Compound	Symmetry	System	measured	Functional	Result
IrCu3	P63/mmc, hexagonal	-	-	r²SCAN	ρ_calc 12.92 g cm⁻³; average nearest-neighbor distance 2.579 angstrom; lattice constant a 5.198 angstrom; unit-cell parameter c 4.207 angstrom; mean Cu–neighbor distance (12 nearest neighbors) 2.590 angstrom
Sn2Zn2TeSSe2	P3m1	1 + 1 superlattice	-	r²SCAN+rVV10	ρ_calc 5.151 g cm⁻³; average nearest-neighbor distance 2.568 angstrom; lattice constant a 3.994 angstrom; unit-cell parameter c 16.00 angstrom; mean S–neighbor distance (3 nearest neighbors) 2.331 angstrom; mean Te–neighbor distance (3 nearest neighbors) 2.512 angstrom
Ni3Co3Ir2	Pmm2, orthorhombic	1:1 superlattice	-	r²SCAN	ρ_calc 12.97 g cm⁻³; average nearest-neighbor distance 2.520 angstrom; lattice constant a 2.578 angstrom; b lattice parameter 8.246 angstrom; unit-cell parameter c 4.439 angstrom; mean Co–neighbor distance (12 nearest neighbors) 2.555 angstrom
Sn2Ti3Zr3	P-3m1, trigonal	2:2 superlattice	-	r²SCAN	ρ_calc 6.742 g cm⁻³; average nearest-neighbor distance 2.973 angstrom; lattice constant a 6.121 angstrom; unit-cell parameter c 9.939 angstrom; mean Ti–neighbor distance (12 nearest neighbors) 3.017 angstrom; mean Zr–neighbor distance (12 nearest neighbors) 3.091 angstrom
Sr2Y2CuAgSeSTe4	Cm	2 + 2 superlattice	-	r²SCAN	ρ_calc 5.684 g cm⁻³; average nearest-neighbor distance 2.745 angstrom; lattice constant a 14.46 angstrom; b lattice parameter 4.320 angstrom; unit-cell parameter c 21.44 angstrom; ∠(a, c) of the conventional cell 90.03 °
TiZrS4	C2/m, monoclinic	-	-	r²SCAN+D3(BJ)	ρ_calc 3.534 g cm⁻³; average nearest-neighbor distance 2.456 angstrom; lattice constant a 13.05 angstrom; b lattice parameter 3.544 angstrom; unit-cell parameter c 6.141 angstrom; ∠(a, c) of the conventional cell 117.9 °
Ga2PtPdLa2N2	P-4m2, tetragonal	1:1 superlattice	-	r²SCAN	ρ_calc 8.799 g cm⁻³; average nearest-neighbor distance 2.180 angstrom; lattice constant a 3.953 angstrom; unit-cell parameter c 9.019 angstrom; mean Pt–neighbor distance (8 nearest neighbors) 2.640 angstrom; mean Pd–neighbor distance (8 nearest neighbors) 2.640 angstrom
BaCaPt4Bi2Sb2	Pm	1 + 1 superlattice	-	r²SCAN	ρ_calc 10.95 g cm⁻³; average nearest-neighbor distance 2.783 angstrom; lattice constant a 4.909 angstrom; b lattice parameter 4.720 angstrom; unit-cell parameter c 10.63 angstrom; ∠(a, c) of the conventional cell 94.62 °
Al4In2YGd	P4/mmm, tetragonal	1:1 superlattice	-	PBEsol	ρ_calc 5.898 g cm⁻³; average nearest-neighbor distance 3.064 angstrom; lattice constant a 4.378 angstrom; unit-cell parameter c 8.575 angstrom; mean Y–neighbor distance (12 nearest neighbors) 3.074 angstrom; mean Gd–neighbor distance (12 nearest neighbors) 3.075 angstrom
Al3CuPtRu	Cmmm, orthorhombic	1:1 superlattice	-	r²SCAN	ρ_calc 9.047 g cm⁻³; average nearest-neighbor distance 2.565 angstrom; lattice constant a 4.260 angstrom; b lattice parameter 12.85 angstrom; unit-cell parameter c 5.910 angstrom; mean Ru–neighbor distance (14 nearest neighbors) 2.755 angstrom
WZr2Ge2	P4/mbm, tetragonal	-	-	r²SCAN	ρ_calc 9.563 g cm⁻³; average nearest-neighbor distance 2.623 angstrom; lattice constant a 6.816 angstrom; unit-cell parameter c 3.824 angstrom; mean Ge–neighbor distance (9 nearest neighbors) 2.732 angstrom
MnFeNi4GaSi	P4/mmm	3 + 3 superlattice	-	PBEsol	ρ_calc 8.246 g cm⁻³; average nearest-neighbor distance 2.466 angstrom; lattice constant a 3.654 angstrom; unit-cell parameter c 20.06 angstrom; mean Ga–neighbor distance (12 nearest neighbors) 2.531 angstrom; mean Si–neighbor distance (12 nearest neighbors) 2.494 angstrom
Nb2NiPt	Pmm2	1 + 1 superlattice	-	r²SCAN	ρ_calc 11.94 g cm⁻³; average nearest-neighbor distance 2.731 angstrom; lattice constant a 2.751 angstrom; b lattice parameter 4.502 angstrom; unit-cell parameter c 4.938 angstrom; mean Pt–neighbor distance (12 nearest neighbors) 2.786 angstrom
rock-salt VC	Fm-3m	-	density = 5.77 g/cm³ (specific gravity), a = 4.16 Å	r²SCAN	ρ_calc 5.875 g cm⁻³; average nearest-neighbor distance 2.072 angstrom; lattice constant a 4.144 angstrom; mean V–neighbor distance (6 nearest neighbors) 2.072 angstrom
MgCaGeSiN4	P1, triclinic	2:2 superlattice	-	HSE06	ρ_calc 3.869 g cm⁻³; average nearest-neighbor distance 1.877 angstrom; lattice constant a 5.149 angstrom; b lattice parameter 5.165 angstrom; unit-cell parameter c 7.148 angstrom; mean Ca–neighbor distance (4 nearest neighbors) 2.342 angstrom
ZrNi2Si2	I4/mmm	-	a = 3.75, c = 9.68 Å (diffraction)	r²SCAN	ρ_calc 6.486 g cm⁻³; average nearest-neighbor distance 2.381 angstrom; lattice constant a 3.752 angstrom; unit-cell parameter c 9.629 angstrom; mean Zr–neighbor distance (16 nearest neighbors) 2.974 angstrom
Al2ZnCoSc4	R-3m, rhombohedral	-	-	PBEsol	ρ_calc 4.197 g cm⁻³; average nearest-neighbor distance 2.788 angstrom; lattice constant a 4.654 angstrom; unit-cell parameter c 22.66 angstrom; mean Al–neighbor distance (14 nearest neighbors) 3.034 angstrom
Pd2Ni2GeSi	P4mm, tetragonal	1:1 superlattice	-	r²SCAN	ρ_calc 8.351 g cm⁻³; average nearest-neighbor distance 2.366 angstrom; lattice constant a 3.975 angstrom; unit-cell parameter c 5.423 angstrom; mean Ni–neighbor distance (9 nearest neighbors) 2.571 angstrom; mean Pd–neighbor distance (9 nearest neighbors) 2.649 angstrom
Ni3RuFeCa	P6/mmm, hexagonal	1:1 superlattice	-	r²SCAN	ρ_calc 7.023 g cm⁻³; average nearest-neighbor distance 2.508 angstrom; lattice constant a 5.088 angstrom; unit-cell parameter c 7.870 angstrom; mean Fe–neighbor distance (6 nearest neighbors) 2.400 angstrom; mean Ru–neighbor distance (6 nearest neighbors) 2.511 angstrom
Hf8VMo	P21/m	2 + 2 superlattice	-	r²SCAN	ρ_calc 12.54 g cm⁻³; average nearest-neighbor distance 2.783 angstrom; lattice constant a 3.131 angstrom; b lattice parameter 4.835 angstrom; unit-cell parameter c 27.56 angstrom; ∠(a, c) of the conventional cell 90.03 °
TiZrNi2	Pm, monoclinic	3:3 superlattice	-	PBEsol	ρ_calc 7.210 g cm⁻³; average nearest-neighbor distance 2.532 angstrom; lattice constant a 3.111 angstrom; b lattice parameter 11.88 angstrom; unit-cell parameter c 5.033 angstrom; ∠(a, c) of the conventional cell 107.6 °
Zr3Hf3CN	P3, trigonal	1:1 superlattice	-	r²SCAN	ρ_calc 9.526 g cm⁻³; average nearest-neighbor distance 2.254 angstrom; lattice constant a 5.650 angstrom; unit-cell parameter c 5.266 angstrom; mean Hf–neighbor distance (2 nearest neighbors) 2.241 angstrom; mean Zr–neighbor distance (2 nearest neighbors) 2.292 angstrom
Mo2AsP	Pmm2, orthorhombic	1:1 superlattice	-	r²SCAN	ρ_calc 8.078 g cm⁻³; average nearest-neighbor distance 2.474 angstrom; lattice constant a 3.249 angstrom; b lattice parameter 3.283 angstrom; unit-cell parameter c 5.741 angstrom; mean P–neighbor distance (6 nearest neighbors) 2.461 angstrom
ScGaGeTe	P2/m	1 + 1 superlattice	-	r²SCAN	ρ_calc 5.584 g cm⁻³; average nearest-neighbor distance 2.698 angstrom; lattice constant a 7.203 angstrom; b lattice parameter 3.940 angstrom; unit-cell parameter c 7.213 angstrom; ∠(a, c) of the conventional cell 113.8 °